Crystal & Space group & Method & Remark & Formation energy [eV per atom] & observed \\
\hline
ordered Zr0.5Ti0.5PtSi2 & Pm & rSCAN & doubtful: it includes the strain energy of another functional's geometry & -0.54 & - \\
spinel MgIn2O4 & - & revPBE+D3(BJ) & doubtful: it includes the strain energy of another functional's geometry & -1.85 & - \\
TiMoC & I-4m2 & LDA & doubtful: it includes the strain energy of another functional's geometry & -0.41 & - \\
In2Ga3BAl2P8 & Pm & r2SCAN & - & -0.41 & - \\
ZnSnAsSb & R3m & PET-MAD-S 1.6 (machine-learned potential) & - & -0.15 & - \\
wolframite-type ScNbO4 & P2/c & PBE & doubtful: it includes the strain energy of another functional's geometry & -3.10 & - \\
Ta2W4C5N & Cm & PET-OMat-S (machine-learned potential) & - & -0.30 & - \\
VNbO4 & Imm2 & PBEsol & - & -2.45 & - \\
ordered Mg0.5Zn0.5O & R-3m & rSCAN & doubtful: it includes the strain energy of another functional's geometry & -2.30 & - \\
ordered Ge0.5SiSn0.5C & Imm2 & PET-OMat-S (machine-learned potential) & - & 0.23 & - \\
SnSSe & P3m1 & PET-OMat-S (machine-learned potential) & doubtful: it includes the strain energy of another functional's geometry & -0.33 & - \\
Ga2Te2Se & Cc & r2SCAN+D4 & doubtful: it includes the strain energy of another functional's geometry & -0.48 & - \\
ordered Sc0.6Al0.4N & Immm & PBE & - & -1.54 & - \\
tetragonal SrTiO3 & - & MACE-MPA-0 (machine-learned potential) & - & -3.30 & SrTiO3 (Pm-3m): formation enthalpy = -1672.4 kJ/mol (298 K) \\
Zr2Hf4C5N & C2 & r2SCAN & - & -1.29 & - \\
NaScAg2As2 & P-62m & PET-MAD-S 1.6 (machine-learned potential) & - & -0.63 & - \\
NiPt3GeSi3 & Pm & PBEsol & doubtful: it includes the strain energy of another functional's geometry & -0.62 & - \\
Cu2HgI4 & P-42m & SCAN & doubtful: it includes the strain energy of another functional's geometry & -0.37 & - \\
Ta3Nb3AsP5 & Cm & PBEsol & - & -0.99 & - \\
ordered Zr0.5Ti0.5Se2 & P2/m & PBE+D3(BJ) & - & -1.22 & - \\
Fe6SnGe2Si3 & P3m1 & r2SCAN & doubtful: it includes the strain energy of another functional's geometry & -0.02 & - \\
TaNiSi & F-43m & WC & doubtful: it includes the strain energy of another functional's geometry & -0.37 & - \\
CdSnI3Br & Cm & PET-OMat-S (machine-learned potential) & doubtful: it includes the strain energy of another functional's geometry & -0.74 & - \\
MnNiTiO4 & Imma & PBEsol & not the ground state & -1.91 & - \\
TaAsO5 & P4/nmm & PBEsol & doubtful: it includes the strain energy of another functional's geometry & -2.01 & - \\
RhPtO4 & Cmmm & PBEsol & doubtful & -0.75 & - \\
HfSiO4 & Pmma & r2SCAN & doubtful: it includes the strain energy of another functional's geometry & -3.25 & HfSiO4 (I41/amd): formation enthalpy = -2050 kJ/mol (powder, 298 K, drop solution calorimetry) \\
ordered Si1.5Sn0.5C & P3m1 & rev-vdW-DF2 & doubtful: it includes the strain energy of another functional's geometry & 0.57 & - \\
AlNi & C2/m & PBE & - & -0.58 & AlNi (Pm-3m): formation enthalpy = -28.1 kcal/mol (298 K) \\
LuTe & P63/mmc & PET-OMAD-S (machine-learned potential) & - & -1.12 & - \\
KBiPb & Imma & PET-OMat-S (machine-learned potential) & - & -0.26 & - \\
WTeMoO9 & P3m1 & PBE & doubtful: it includes the strain energy of another functional's geometry & -1.49 & - \\